First-principles data

trigonal Ba3SrTaNbO9 (space group #156), +3% isotropic strain within the (0001) plane
functional: HSE06
calculated minimum direct band gap: 4.507 eV
average in-plane stress (tensile positive): 5.390 GPa

rhombohedral SbGaS3 (space group #160)
functional: r²SCAN0
calculated minimum direct band gap: 2.093 eV

Al5Sb3Te3 (space group Pmm2)
functional: DD-RSH-CAM
calculated minimum direct band gap: 1.573 eV

Ta3N5 (space group Cmcm), +3% uniaxial strain along [001], other dimensions held
functional: HSE12s
calculated minimum direct band gap: 2.498 eV

trigonal La2STeH2 (space group #164), [1-100] axis strained by +3%, remaining dimensions unchanged
functional: DD-RSH-CAM
calculated minimum direct band gap: 2.581 eV

monoclinic BeP2 (space group #14)
functional: DSH
calculated minimum direct band gap: 1.847 eV

Ba6MoWO12 (space group R-3), -2% biaxial strain in the (10-10) plane
functional: HSE06
calculated minimum direct band gap: 4.038 eV
average in-plane stress (tensile positive): -2.535 GPa

orthorhombic PbMgSe2 (space group #26)
functional: HSE06
calculated minimum direct band gap: 2.732 eV

α-SeO2
functional: GW (G₀W₀@r²SCAN)
calculated minimum direct band gap: 5.681 eV
50th-percentile optical transition energy: 9.002 eV

Mg2Hg2Zn3CdS8 (space group Pm)
functional: PBEsol+D3(BJ)
calculated minimum direct band gap: 0.820 eV

trigonal ordered Hf0.8Ti0.2SSe (space group #156), +2% isotropic strain within the (0001) plane
functional: HSE06+D3(BJ)
calculated minimum direct band gap: 0.914 eV

rhombohedral ordered In0.5Ga0.5N (space group #166)
functional: HSE06
calculated minimum direct band gap: 1.885 eV
observed: In0.5Ga0.5N (alloy, wurtzite, P63mc): band gap 1.75 eV (film, 295 K, optical absorption)

rhombohedral Ba2BiCl (space group #166)
functional: DD-RSH-CAM
calculated minimum direct band gap: 1.685 eV

orthorhombic Mg3P2O8 (space group #64), -2% isotropic strain within the (001) plane
functional: HSE06
calculated minimum direct band gap: 7.807 eV

tetragonal CSe2 (space group #136)
functional: optB86b-vdW
calculated minimum direct band gap: 2.047 eV

Cu3N (space group Pm-3m), +0.8% biaxial strain in the (110) plane
functional: HSE06
calculated minimum direct band gap: 1.648 eV
observed: Cu3N (Pm-3m): smallest direct gap 2.21 eV (film, deposited in pure N2 at 3.5 Pa, Tauc plot)